## Pb2ScNbO6 [R-3, #148]
HSE06 hybrid DFT results
theoretical band gap: 3.63 eV
experiment: Pb2ScNbO6 (alloy, Pm-3m): band gap 3.2 eV (optical absorption edge)

## Mg4Au2In [R-3m, #166]
DFT (PBEsol) results
lowest optical phonon at the zone centre (negative if imaginary): 52.98 cm⁻¹

## half-Heusler TiCoSb
PET-MAD-S 1.6 (machine-learned potential) results
mean lattice thermal conductivity at 300 K: 25.23 W/(m K)
mean lattice thermal conductivity at 300 K with a single isotope of each element: 25.94 W/(m K)
experiment: thermal conductivity 25 W/(m K) (300 K)

## α-Zr2N2S
PBEsol on HSE06 bands + SOC results
electron mobility at 300 K (mean over directions): 199.2 cm²/(V s)
electron mobility at 300 K (in the basal plane): 238.3 cm²/(V s)
electron mobility at 300 K (along c): 121.0 cm²/(V s)
electron mobility at 300 K (along the stress): 121.0 cm²/(V s)
electron mobility at 300 K (across the stress, on average): 238.3 cm²/(V s)
hole mobility at 300 K (mean over directions): 195.0 cm²/(V s)

## Zr2Sn [I4/mcm, #140]
r2SCAN+SOC results
formation energy: -0.51 eV/atom

## Ga4BAs5 [R3m, #160]
HSE06 hybrid DFT results
electron effective mass: 0.12 m_e

## La4Cu3Zn [P4/mmm, #123], at 8 GPa
WC results
volume: 20.8 Å³/atom

## Sr2HgMoO6 [I4/m, #87]
r2SCAN+D3(BJ) results
formation energy: -2.29 eV/atom

## RbAuF6 [R-3, #148]
r2SCAN meta-GGA results
theoretical smallest direct gap: 2.870 eV

## A15 Nb3Pt
vdW-DF-cx results
density of states within about 0.4 eV of the Fermi level: 1.096 states/eV per atom

## BaInAu2Zn [I-4m2]
HSE06 hybrid DFT results
volume: 25.1 Å³/atom

## Li6Cl2IBr3 [P1, #1]
r2SCAN meta-GGA results
remark: doubtful
hole mass (harmonic mean over directions): 1.482 m_e